Calculated properties

crystal; symmetry; method; volume per atom [Å3/atom]; experiment
ordered Al₁.₅In₀.₅O₃; C2/m; SevenNet-0 (machine-learned potential); 10.2; -
A15 V₃As; -; SevenNet-0 (machine-learned potential); 13.4; -
SrAuBi; F4̄3m; AM05; 29.8; SrAuBi (P63/mmc): volume = 28.80 Å³/atom (diffraction)
La₅GaSe₄; I4/m; PET-OMAD-S (machine-learned potential); 28.0; -
KMgSbCl₆; P312; ωB97X; 29.3; -
K₂O₆IBr; R3m; SCAN; 17.0; -
TiTa₅NiPt; Pmm2; DFT-LDA; 15.8; -
MgYScAl; F4̄3m; r2SCAN meta-GGA; 22.8; -
YPo; Fm3̄m; DFT (PBEsol); 30.6; volume = 30.53 Å³/atom (diffraction)
InS; I4/mcm; HISS; 25.5; InS (Pnnm): volume = 23.29 Å³/atom (diffraction)
Bi₂Si₂O₇; C2/m; vdW-DF-C09; 13.9; -
Ti₃Cu₄Si₄; Immm; PET-OMAD-S (machine-learned potential); 13.4; -
CaRhGeSi₂; I4mm; PET-OMAD-S (machine-learned potential); 17.5; -
Al2BNP2; Cm; HSE06 hybrid DFT; 13.8; -
MgHfPt₂SbAs; Fdd2; r2SCAN meta-GGA; 20.1; -
VTaGe; P6̄2m; optPBE-vdW; 15.6; -